Cs$_{3}$KSc$_{4}$Te$_{8}$ in Imm2 by PBEsol => volume 33.8 Å³/atom
Ti$_{4}$SnN$_{2}$O in Amm2 by HSEsol => volume 11.6 Å³/atom
TaPd$_{2}$Cu in I4/mmm by r2SCAN+SOC => volume 14.5 Å³/atom
LaNi3PtGa6 in Amm2 by SevenNet-0 (machine-learned potential) => volume 16.0 Å³/atom
Mg$_{2}$Pb$_{3}$Se$_{3}$S$_{2}$ in Imm2 by PBEsol => volume 24.3 Å³/atom
TiIrGe in P-6m2 by PBEsol => volume 14.7 Å³/atom
CuAg$_{2}$Ni$_{3}$O$_{6}$ in C2/m by CHGNet 0.3.0 (machine-learned potential) => volume 11.7 Å³/atom
Co$_{4}$PdPt$_{5}$Ni$_{2}$ in P1 by SevenNet-l3i5 (machine-learned potential) => volume 13.5 Å³/atom
CrRu6Pd2 in Immm by MACE-MPA-0 (machine-learned potential) => volume 14.1 Å³/atom
Mg$_{2}$CdSe$_{3}$ in Cc by PBEsol => volume 26.8 Å³/atom
TiMoGe4 in F222 by r2SCAN => volume 15.5 Å³/atom
Cd$_{4}$MgZnS$_{6}$ in P1 by HSE06 => volume 24.0 Å³/atom
CaMg2Au3 in P4/mmm by HSE06 => volume 19.8 Å³/atom
strontium acetylide (SrC$_{2}$) in C2/m by HSE06 => volume 19.4 Å³/atom; vs observed: SrC2 (I4/mmm): volume = 19.09 Å³/atom (diffraction)
Al2SbP in P-4m2 by B3LYP+SOC => volume 25.3 Å³/atom
La$_{4}$Ni$_{4}$Fe$_{3}$RuAl$_{8}$ in I-42m by PBEsol => volume 17.4 Å³/atom